Computed values

- hexagonal AuInTe2 (P-6m2), at 2 GPa: LAK density of states within about 0.4 eV of the Fermi energy 0.415 states/eV per atom
- orthorhombic Ta3Mo2C5 (Immm), +2% biaxial strain in the (100) plane: r2SCAN+SOC density of states within about 0.2 eV of the Fermi energy 0.441 states/eV per atom
- tetragonal CaLaSn6 (P4/mmm), -2% biaxial strain in the (110) plane: DFT (PBEsol) lattice strain perpendicular to the (110) planes 1.485 %
- monoclinic ordered In0.75Al0.25As (Cm): mBJ theoretical min. direct gap 1.055 eV
- tetragonal IrCoAl4 (P4/mmm): MACE-MPA-0 (machine-learned potential) mean atomic volume 15.9 Å³/atom
- trigonal PdNi2 (P-3m1): DFT (PBEsol) bulk modulus B 212 GPa
- monoclinic Mn5Pt2Pd3 (P2/m): r2SCAN meta-GGA (remark: doubtful: it includes the strain energy of another functional's geometry) formation energy -0.58 eV per atom
- rhombohedral ZnSnAs2 (zinc tin arsenide) (R3m): DFT (PBE) mean atomic volume 26.2 Å³/atom [observed: ZnSnAs2 (I-42d): volume = 25.04 Å³/atom (diffraction)]
- monoclinic Ti6CN5 (C2/m), -3% biaxial strain in the (001) plane: DFT (PBE) longest N bond length in the first coordination shell 2.172 Å, lattice strain perpendicular to the (001) planes 1.824 %
- monoclinic Co4Ni4Si3Ge (Pm), -2% uniaxial strain along [010]: DFT (PBEsol) (remark: doubtful) density of states within about 0.4 eV of the Fermi energy 0.770 states/eV per atom
- TmNiSb (F-43m): DFT (PBEsol) magnetization M 0.57 Bohr magnetons per atom
- rhombohedral NiCu3TlAs10 (R3m): DFT (PBE) formation energy 0.05 eV per atom
- orthorhombic NaIO2F2 (Cmcm), -1.2% biaxial strain in the (010) plane: DFT (PBEsol) unit-cell edge length a 6.995 Å, lattice constant b 7.382 Å, c 7.082 Å, ρ 3.993 g/cm^3, mean nearest-neighbour distance 1.965 Å, d_min(Na–first shell) 2.302 Å [observed: NaIO2F2 (Cmcm): a = 6.929 Å (on the paper's own axes)]
- TiSnPt2S8 (C2/m), +2.4% biaxial strain in the (001) plane: DFT (PBE) longest Pt bond length in the first coordination shell 2.435 Å, lattice strain perpendicular to the (001) planes -1.177 %
- wurtzite silicon carbide: optB88-vdW wavenumber of the lowest-lying optical phonon at the Brillouin zone centre (negative if imaginary) 261.0 cm^-1
- orthorhombic CsRbSiBrI5 (Imm2): PBE+SOC (remark: doubtful: the gap is so narrow that the bands may be crossed or inverted) theoretical VBM–CBM gap 0.12 eV